DFT results

With r2SCAN meta-GGA, we obtain for Rb2KTaSe4 [Fddd] an atomic volume of 39 Å³/atom.

With r2SCAN meta-GGA, we obtain for CsK2Cu3Sb2 [R-3m] an atomic volume of 30 Å³/atom.

Calculations on BaHfSe3 [Pnma] with r2SCAN meta-GGA yield an atomic volume of 28 Å³/atom.

Calculations on CaTiFe3P3 [P4/nmm] (no spin) with r2SCAN+rVV10 yield an atomic volume of 13 Å³/atom.

With r2SCAN meta-GGA, we obtain for MoCo2ZnAl4 [I4/mmm] an atomic volume of 13 Å³/atom.

In the lab, Co10Ge3O16 (R-3m) shows a volume of 10.18 Å³/atom (295 K, diffraction). Calculations on Co10Ge3O16 [R-3m] with r2SCAN meta-GGA yield an atomic volume of 10 Å³/atom.

Calculations on RbLiZnS2 [I-4m2] with r2SCAN+rVV10 yield an atomic volume of 21 Å³/atom.

Experimentally, CaSnO3 (R-3) has a volume of 13.29 Å³/atom (diffraction). With r2SCAN+U, we obtain for ilmenite-type calcium metastannate an atomic volume of 13 Å³/atom.